[HSE06@PBE] ZnSnO₃ (#12), point defect N_O (next to 2 Sn and 1 Zn), 16.7% N (remark: doubtful): calculated widest gap in the density of states around EF = 1.419 eV [experiment: undoped ZnSnO3 (R-3): optical gap = 3.7 eV (at an unstated temperature, by optical absorption)]